First-principles data

LDA predicts that ZrTi2VSi4 (space group Pmm2) (at 16 GPa) has a calculated VBM–CBM gap of 0.00 eV.

PW91 gives Li2TaVO6 (space group R-3) a calculated VBM–CBM gap of 1.43 eV.

revPBE gives Sn₂SSe (space group Pmm2, #25) (on the lattice of Pb2SSe) (remark: doubtful: the gap is so narrow that the bands may be crossed or inverted) a calculated VBM–CBM gap of 0.11 eV.

LDA predicts that ZrTi2N3 (space group Immm) (+1% biaxial strain in the (001) plane, other dimensions held) has a calculated VBM–CBM gap of 0.00 eV.

Measurements on unstrained NiSi (Pnma) find a band gap of 0 eV (a metal, no gap). GGA-PBE predicts that NiSi (space group Pmmn) (+1% uniaxial strain along [010]) has a calculated VBM–CBM gap of 0.00 eV.

LAK gives Hf₃VCN₃ (space group Amm2, #38) (+1.5% shear strain between [010] and [001]) a calculated VBM–CBM gap of 0.00 eV.

In experiments on Hf3S5Se (alloy, P-3m1), the band gap is 1.73 eV (300 K, optical absorption edge). PBE+D3(BJ) gives Hf3S5Se (space group P3m1) a calculated VBM–CBM gap of 0.44 eV.

In the lab, unstrained LiNbO3 (trigonal, R3c) shows a band gap of 4.0 eV. HSE gives LiNbO₃ (lithium niobate) (space group P2₁/c, #14) (-2.25% uniaxial strain along [100]) a calculated VBM–CBM gap of 4.89 eV.

HSE06@PBE gives KLiTa₂O₆ (space group R3, #146) (+1% uniaxial strain along [0001]) a calculated VBM–CBM gap of 4.66 eV.

In the lab, NbOI2 (C2) shows an optical gap of 1.74 eV (nanostructure, 100 nm, optical absorption). r2SCAN+rVV10 predicts that NbOI₂ (niobium oxide diiodide) (space group C2, #5) (-3% uniaxial strain along [001]) has a calculated VBM–CBM gap of 1.10 eV.

PBE+D3(BJ) predicts that AlB₃N₄ (space group Pmm2, #25) (at 4 GPa) has a calculated VBM–CBM gap of 1.86 eV.

LAK predicts that Cu₂InGaSe₄ (space group I4̄, #82) has a calculated VBM–CBM gap of 0.66 eV.

In experiments on SrTiO3 (Pm-3m), the band gap is 3.27 eV (perovskite). GW (G0W0 from LDA) gives cubic strontium titanate (space group Pm3̄m, #221) a calculated VBM–CBM gap of 3.39 eV.

LDA gives PbSnSeTe (space group P4/mmm, #123) (at 4 GPa) a calculated VBM–CBM gap of 0.00 eV.

GGA-PBE gives WNb3 (space group R-3m) (on the lattice of WMo3) a calculated VBM–CBM gap of 0.00 eV.

WC predicts that HfZr3C4 (space group Pm-3m) (-2% uniaxial strain along [111]) has a calculated VBM–CBM gap of 0.00 eV.

GGA-PBEsol gives PbZn3S4 (space group P3m1) (on the lattice of CdZn3S4) a calculated VBM–CBM gap of 0.84 eV.

GGA-PBE predicts that ZrCoN2 (space group R-3m) (remark: not the ground state) has a calculated VBM–CBM gap of 0.00 eV.

HSE06@PBE predicts that MgGeO2 (space group P4mm) (at 6 GPa) has a calculated VBM–CBM gap of 2.10 eV.

When unstrained GaAs (sphalerite, F-43m) is measured, the band gap is 1.43 eV (at Γ). LDA predicts that zinc-blende gallium arsenide (+3% uniaxial strain along [110]) has a calculated VBM–CBM gap of 0.23 eV.

Experimentally, MgO (rock salt, Fm-3m) at ambient pressure has a band gap of 7.83 eV. GGA-PBEsol gives h-MgO (space group P63/mmc) (at 8 GPa) a calculated VBM–CBM gap of 3.55 eV.

HSE06@PBE predicts that Mg₅HgSTe₂Se₃ (space group Cm, #8) has a calculated VBM–CBM gap of 2.22 eV.

WC predicts that Cs2FeGaS4 (space group C2) (-1.5% biaxial strain in the (001) plane) has a calculated VBM–CBM gap of 0.71 eV.

WC predicts that CoWP (space group Pnma, #62) (+3.6% shear strain between [010] and [001]) has a calculated VBM–CBM gap of 0.00 eV.